TiSn2Se6 [C2/m], -3.6% uniaxial strain parallel to [010] by rVV10 (remark: without LO-TO splitting) -> top zone-centre optical mode 240 cm⁻¹
ZrNi2P2 [P-3m1] by LDA (remark: doubtful: the average over energy may be far from the value at the Fermi level itself, and can even change the other way) -> average DOS within approximately ±0.2 eV of the Fermi level 0.707 states/eV per atom
Mg2Ge [P4/nmm] by PET-OMAD-S (machine-learned potential) -> θD^el 364.0 K; vs experiment: Mg2Ge (Fm-3m): Debye temperature 488 K (calorimetric, specific heat)
SrLaIr4 [F-43m] by PBEsol (remark: without LO-TO splitting) -> top zone-centre optical mode 196 cm⁻¹
Zn2MgAl2 [I4/mmm] by r²SCAN -> formation energy per atom 0.0 eV/atom
Mg3Zn2O5 [I4/mmm] by r²SCAN -> average lattice thermal conductivity at 300 K 14.73 W m-1 K-1, κL (⊥ c, 300 K) 16.25 W m-1 K-1, average κL at 300 K (isotopically pure) 15.07 W m-1 K-1
MgO by DD-r2SCANH -> computed energy band gap 8.5 eV; vs experiment: band gap 7.8 eV (magnesia)
InTaO4 [Cmmm], in the unit cell of GaTaO4 by r²SCAN -> computed energy band gap 3.4 eV
Rh2ZnSi [P4/mmm] by PBEsol -> θD^el 400.3 K
Pd2GeSi [Pmc2_1], in the unit cell of Ni2GeSi by r²SCAN -> average DOS within approximately ±0.2 eV of the Fermi level 0.175 states/eV per atom
Na5CuSb2 [R-3m] by LDA (remark: doubtful: it includes the strain energy of another functional's geometry) -> formation energy per atom -0.3 eV/atom
Hg4STe3 [Cm] by Stillinger-Weber (force field) -> lowest q = 0 optical phonon frequency ν_opt (minus sign if imaginary) 39.95 cm⁻¹
LaLuAg2Cu2Zn6 [Imm2], -0.8% equibiaxial strain in (010) by HSEsol -> computed energy band gap 0.0 eV
Ca2Au3Ga [Cm] by r²SCAN -> electron-phonon mass enhancement parameter λ 0.460, electronic mean free path ℓ at 300 K 5.838 nm
SrCaAg2Au2Si4 [C222], in the unit cell of SrCaAg2Cu2Si4 by r²SCAN -> lowest q = 0 optical phonon frequency ν_opt (minus sign if imaginary) 73.46 cm⁻¹
Ga6PAs2Sb3 [P3m1] by PBEsol -> Voigt–Reuss–Hill shear modulus 34.76 GPa, Hill-averaged Young's modulus 87.35 GPa, C11 109.2 GPa, C12 38.06 GPa, C13 29.93 GPa, C33 123.9 GPa